Computed values

SrRh2As2 in I4/mmm by DFT-HSE06 => volume 19.7 Å³/atom
CsNaLi4AsP in Pmm2 by r²SCAN+rVV10 => volume 23.0 Å³/atom
Li2BeSiSe4 in I-4 by PET-OMAD-S (machine-learned potential) => volume 20.7 Å³/atom
TaNb2Ag6In3 in Cmmm by PET-OMAD-S (machine-learned potential) (remark: doubtful: the cell isn't fully relaxed) => volume 18.0 Å³/atom
SrSn2As2 in C2/m by r²SCAN+rVV10 => volume 27.5 Å³/atom; vs experiment: SrSn2As2 (R3m): volume = 27.27 Å³/atom (diffraction)
cubic BaSi2, +2% (111) biaxial strain by SG4 => volume 25.2 Å³/atom; vs experiment: unstrained BaSi2 (P-3m1): volume = 25.20 Å³/atom (diffraction)
ScTiP2 in R-3m, under 10 GPa by DFT-PBEsol => volume 15.3 Å³/atom
Sr2Cu2NiO2Se2 in I4/mmm by DFT-r2SCAN => volume 16.7 Å³/atom
Y2AgSn in Fm-3m by DFT-HSE06 => volume 25.1 Å³/atom
Si3Te4 in R-3m by rVV10 => volume 27.0 Å³/atom
Nb3Ti4Mo in P4/mmm by optB88-vdW => volume 17.0 Å³/atom
Au2Pd2In in C2/m by DFT-PBEsol => volume 16.5 Å³/atom
InSb2Te in P-1 by PET-OMat-S (machine-learned potential) => volume 31.4 Å³/atom
CsSrH2F in P4/mmm, under 1 GPa by DFT-HSE06 => volume 21.9 Å³/atom
GeSn2Si in Cm by DFT-PBEsol => volume 29.3 Å³/atom
Ir2PdGa in P4/mmm by optB86b-vdW => volume 14.4 Å³/atom
AgCuIn in I4mm, -4.5% (100) biaxial strain by optB88-vdW => volume 17.4 Å³/atom
InGaN2 in P3m1, at 6 GPa by WC => volume 13.0 Å³/atom
TiPt3S8 in P-3m1 by r²SCAN+D3(BJ) => volume 18.9 Å³/atom
SrCr2C2 in I4/mmm, +1% (001) biaxial strain by PET-OMat-S (machine-learned potential) => volume 14.4 Å³/atom
cubic antiperovskite Sr3SiO in Pm-3m by DFT-PBEsol => volume 24.8 Å³/atom; vs experiment: Sr3SiO (Pnma): volume = 25.54 Å³/atom (diffraction)
Cd2AlBiO6 in R3 by DFT-PBEsol => volume 11.7 Å³/atom
GaAl2NP2 in P3m1, +1% biaxial strain in the (0001) plane by DFT-HSE06 => volume 17.1 Å³/atom
CdHgZnTe3 in Cm by DFT-r2SCAN => volume 32.9 Å³/atom
Ta2TiSi2C5 in P3m1, -3% (11-20) biaxial strain by DFT-PBEsol => volume 11.9 Å³/atom
SnSi3 in R-3m by HSE12s => volume 23.4 Å³/atom
YScInAl in P4mm by DFT-r2SCAN => volume 22.8 Å³/atom
Na3Ag3SbAs in R3m by DFT-r2SCAN => volume 24.6 Å³/atom
CdZnSn2O6 in R3 by DFT-r2SCAN => volume 12.2 Å³/atom
MgYIr4 in F-43m by HSE12s => volume 16.9 Å³/atom
Ga5P3As2 in Cm, under 1 GPa by DFT-PBEsol => volume 20.8 Å³/atom
BaIr2Cd in R-3m by DFT (LDA) => volume 24.9 Å³/atom